Simulation summary

PBE predicts that the (110) surface of vacancy-ordered double perovskite Cs2PtBr6 in Fm-3m (3.9 Å film) has a computed smallest direct gap of 1.795 eV. In experiments on bulk Cs2PtBr6 (Fm-3m), the optical gap is 1.88 eV (powder). HSE06@PBE gives the AlBN2 (11-20) surface in P3m1 (5.7 Å film) a computed smallest direct gap of 3.552 eV. r2SCAN+D4 predicts that the GaIn2As2Sb (11-20) surface in P3m1 (8.6 Å film) has a computed smallest direct gap of 1.082 eV. HSE06@PBE gives Li2ClBr in P4/mmm a computed smallest direct gap of 6.663 eV. PBEsol gives the SrNaAs (10-10) surface in P-62m (13.5 Å film) a computed smallest direct gap of 0.475 eV. PBE gives an isolated sheet of PtSnSSe3 in C2/m (2 layers) a computed smallest direct gap of 0.945 eV. r2SCAN+rVV10 predicts that molybdomenite (PbSeO3) has a computed smallest direct gap of 3.469 eV. Measurements on it find a band gap of 3.17 eV. PBEsol predicts that the Sc2O3 (100) surface in C2/m (11.3 Å film) has a computed smallest direct gap of 3.723 eV. When bulk Sc2O3 (cubic, Ia-3) is measured, the band gap is 6.0 eV. RPBE gives a (110)-oriented film of KCl (about 11 Å thick) a computed smallest direct gap of 4.285 eV. HSE06 predicts that the laurionite-type HPbOBr (100) surface (3.6 Å film) has a computed smallest direct gap of 3.841 eV. HSE06@PBE predicts that the LiI (001) surface in Fm-3m (5.9 Å film) has a computed smallest direct gap of 5.321 eV. Measurements on bulk LiI (rock salt, Fm-3m) find a band gap of 6.1 eV (mostly low-temperature values). HSE06@PBE gives the rutile GeO2 (101) surface in P4_2/mnm (4.8 Å film) a computed smallest direct gap of 5.356 eV. When bulk GeO2 (rutile, P42/mnm) is measured, the optical gap is 5.35 eV (direct-allowed transition). HSE03 predicts that ZnMgO2 in P3m1 has a computed smallest direct gap of 3.083 eV. Measurements on ZnMgO2 (alloy, P63mc) find a band gap of 4.5 eV (film). optB86b-vdW predicts that an isolated sheet of BiAsSeTe2 in R3m (3 layers) has a computed smallest direct gap of 0.392 eV. PW91 predicts that the (0001) surface of β-Si3N4 in P63/m (5.9 Å film) has a computed smallest direct gap of 2.212 eV. In the lab, bulk Si3N4 (c (cubic), Fd-3m) shows a band gap of 4.8 eV. HSE06 predicts that the (110) surface of MgGeAs2 in I-42d (4.2 Å film) has a computed smallest direct gap of 1.793 eV. r2SCAN+rVV10 predicts that wolframite-type NbScO4 has a computed smallest direct gap of 4.027 eV. Experimentally, it has a band gap of 4.8 eV (monoclinic wolframite-type, powder, UV-vis diffuse reflectance). r2SCAN+D3(BJ) gives an isolated sheet of tellurobismuthite (Bi2Te3) (1 layer) a computed smallest direct gap of 1.492 eV. In the lab, bulk Bi2Te3 (R-3m) shows a smallest direct gap of 0.18 eV. PBE predicts that an isolated sheet of BiSbSeTe2 in R3m (1 layer) has a computed smallest direct gap of 1.002 eV. PBEsol predicts that the (010) surface of In2GaAlP4 in Cm (4.0 Å film) has a computed smallest direct gap of 2.021 eV. r2SCAN+D3(BJ) predicts that an isolated sheet of Ge2AsP in Cm (1 layer) has a computed smallest direct gap of 1.903 eV. HSE06@PBE gives RbCs5Cl6 in P-3m1 a computed smallest direct gap of 6.331 eV. HSE06@PBE predicts that Al3PAs2 in Cc has a computed smallest direct gap of 2.359 eV. PBE0 predicts that the (100) surface of Sr2TiSnO6 in I4/m (5.6 Å film) has a computed smallest direct gap of 5.254 eV. PBE predicts that the Al2Ga3PSb4 (100) surface in Imm2 (8.5 Å film) has a computed smallest direct gap of 0.403 eV. PBEsol predicts that the InSc2N3 (010) surface in Immm (9.2 Å film) has a computed smallest direct gap of 1.307 eV. HSE06@PBE gives Ge2Si3 in C2/m a computed smallest direct gap of 1.383 eV. vdW-DF-cx gives Al2PAs in R3m a computed smallest direct gap of 2.229 eV. HSE06@PBE gives the LuCsS2 (11-20) surface in R-3m (7.9 Å film) a computed smallest direct gap of 3.437 eV. HSE06@PBE gives the baddeleyite-type HfO2 (010) surface (5.2 Å film) a computed smallest direct gap of 3.460 eV. Experiment gives bulk HfO2 (monoclinic, P21/c) a smallest direct gap of 5.61 eV (powder, 300 K, diffuse reflectance). HSE06@PBE predicts that SrI2 in Pnma has a computed smallest direct gap of 4.714 eV. HSE06@PBE gives a sheet of MgZnI4 in P2/m (1 layer) a computed smallest direct gap of 3.277 eV.